{"formula": "HgZn₂Te₃", "sg": "No. 9", "case": "In_{Zn} (site 2 of 2), site fraction 1/12", "xc": "PBEsol", "theoretical widest gap near the Fermi level [eV]": 0.346, "theoretical gap between filled and empty levels [eV]": 0.000}
{"formula": "fergusonite LaNbO4", "sg": "C2/c", "case": "Ca substituting for La, 1 in 4", "measured": "undoped LaNbO4 (monoclinic fergusonite, C2/c): band gap 4.35 eV (powder, UV-vis diffuse reflectance)", "xc": "HSE06", "theoretical widest gap near the Fermi level [eV]": 4.730, "theoretical gap between filled and empty levels [eV]": 0.189, "net spin moment of the cell [μB]": 1, "largest spin moment on one atom [μB]": 0.239}